Computed values

TiPt2NiSi4 [Pm], -1% uniaxial strain along [010] / PBE / average volume per atom 14.7 Å^3/atom
ordered Hf0.75Zr0.25O2 [P-4m2], under biaxial strain of -1.6% in the (100) plane / PET-MAD-S 1.6 (machine-learned potential) / average volume per atom 10.9 Å^3/atom
Li2CuCl3 [P-3m1], under an applied pressure of 6 GPa / PW91 / average volume per atom 15.1 Å^3/atom
GdNi2GaSi2 [Cmcm] / PBE+U / average volume per atom 15.4 Å^3/atom
InGa2N3 [P3m1] / r2SCAN / average volume per atom 12.7 Å^3/atom
ZrP5 [Cmcm] / PBE+D3(BJ) / average volume per atom 16.2 Å^3/atom
BaRh2P2 [I4/mmm] / PBEsol / average volume per atom 19.3 Å^3/atom
LaCuMo2O6 [P4/mmm] / CHGNet 0.3.0 (machine-learned potential) / average volume per atom 13.1 Å^3/atom
stannite copper zinc germanium selenide, under biaxial strain of +3% in the (001) plane / PBEsol / average volume per atom 21.9 Å^3/atom; vs lab value: unstrained Cu2ZnGeSe4 (I-42m): volume = 21.73 Å³/atom (diffraction)
iron palladium (FePd) [Pm-3m], under an applied pressure of 4.5 GPa / EAM (force field) (remark: not the ground state) / average volume per atom 12.8 Å^3/atom
ordered Ga0.5Al0.5As [P3m1] / r2SCAN / average volume per atom 22.8 Å^3/atom
rock-salt lead selenide [Fm-3m] / PBE / average volume per atom 30.1 Å^3/atom; vs lab value: volume = 28.71 Å³/atom (diffraction)
ordered Ba0.5Sr0.5F2 [P4/mmm] / PBE / average volume per atom 18.6 Å^3/atom
VNbCB [R3m], +1% axial strain in the [0001] direction / r2SCAN+rVV10 / average volume per atom 10.6 Å^3/atom
ordered Ge0.1Si0.9 [Cm] / PBE / average volume per atom 20.8 Å^3/atom
TiSi3C4 [P3m1] / PBE / average volume per atom 11.1 Å^3/atom
Tl2MgZnH6 [Fm-3m], +1.6% biaxial strain in the (110) plane / PBEsol / average volume per atom 12.2 Å^3/atom
ordered Hf0.25Ti0.75N [C2/m], under biaxial strain of +1.5% in the (001) plane / PBE / average volume per atom 10.4 Å^3/atom
rock-salt indium nitride, -1.6% axial strain in the [001] direction / MACE-MPA-0 (machine-learned potential) / average volume per atom 12.9 Å^3/atom; vs lab value: unstrained InN (P63mc): volume = 15.39 Å³/atom (diffraction)
Y3Fe13Si2 [P6/mmm] / PBE / average volume per atom 14.3 Å^3/atom
Zn2SnSiO6 [R3], under biaxial strain of +2% in the (11-20) plane / PET-MAD-S 1.6 (machine-learned potential) / average volume per atom 10.1 Å^3/atom
AlZr2NbO8 [I-4] / r2SCAN / average volume per atom 10.7 Å^3/atom
iron(III) sulfide (Fe2S3) [R-3c], +1.5% axial strain in the [0001] direction / PBE / average volume per atom 13.9 Å^3/atom
Hf2NbTiO8 [P-42m] / PBE / average volume per atom 10.9 Å^3/atom
Ta3Mn3Sb2 [Pmm2] / PET-OMat-S (machine-learned potential) / average volume per atom 16.8 Å^3/atom
lithium thiogallate (LiGaS2) [R-3m] / PBEsol / average volume per atom 16.1 Å^3/atom; vs lab value: LiGaS2 (Pna21): volume = 19.90 Å³/atom (diffraction)
Sm8CoGa3 [P63mc] / PBE / average volume per atom 26.8 Å^3/atom
YHg [Pm-3m], under biaxial strain of -1% in the (001) plane / r2SCAN / average volume per atom 25.3 Å^3/atom; vs lab value: unstrained YHg (Pm-3m): volume = 24.96 Å³/atom (diffraction)
aluminum niobate (AlNbO4) [Cmmm] / r2SCAN / average volume per atom 10.5 Å^3/atom
Sn2Ge2SSe3 [R-3m], under biaxial strain of +1.6% in the (0001) plane / PBE / average volume per atom 25.1 Å^3/atom
silver sulfide (Ag2S) [Cmcm], initially P21/c / PBEsol (remark: doubtful: it relaxed to a cell whose proportions differ from the given one's by over 8%) / average volume per atom 19.4 Å^3/atom; vs lab value: Ag2S (P21/c): volume = 17.97 Å³/atom (diffraction)
Sn2NCl [R-3m] / PET-OMAD-S (machine-learned potential) / average volume per atom 19.8 Å^3/atom